formula & space group & case & theory & remark & result & observed \\
\hline
thenardite (sodium sulphate) & - & - & LDA & - & volume 11.9 A^3/atom & volume = 12.67 Å³/atom (diffraction) \\
TaV$_4$ & C2/m & - & PET-OMAD-S (machine-learned potential) & - & shear modulus (VRH average) 22.12 GPa; VRH-averaged elastic modulus E 63.54 GPa; isotropic Poisson ratio (VRH) 0.436; polycrystalline longitudinal sound velocity 4.628 km/s; speed of sound (shear waves, polycrystal) 1.553 km/s; Debye temperature derived from elastic moduli 218.6 K & - \\
AlCo & P$\bar{6}$m2 & Co-site Fe ($\mathrm{Fe_{Co}}$), 1 in 18 & PBEsol & - & substitution energy E$_{sub}$ 0.36 eV & - \\
Pt2Ni2Pd & Cm & - & PET-OMat-S (machine-learned potential) & - & volume 13.8 A^3/atom & - \\
PbSiGe2 & P3m1 & (11-20) surface, 10.6 Å film & LDA & - & calculated energy gap 0.00 eV & - \\
calcium chloride & - & (111) slab, about 8 Å thick & PBEsol & - & unit-cell parameter a 4.684 Å; avg. NN distance r$_{NN}$ 2.854 Å; geometric thickness (center to center of the outermost atoms) 5.911 Å & - \\
tungsten sulfoselenide & P$\bar{1}$ & Se-site Bi ($\mathrm{Bi_{Se}}$) (site 1 of 2), 1 in 8 & rev-vdW-DF2 & doubtful: the moment doesn't fit the electron count, so bands are partly filled on this k-mesh & total spin moment m$_s$ of the cell 0.725 μB; largest atomic spin magnetic moment 0.153 μB & - \\
BiSbSeTe$_2$ & C2/m & nanosheet, 3 layers & r²SCAN & - & ionization energy 4.92 eV & - \\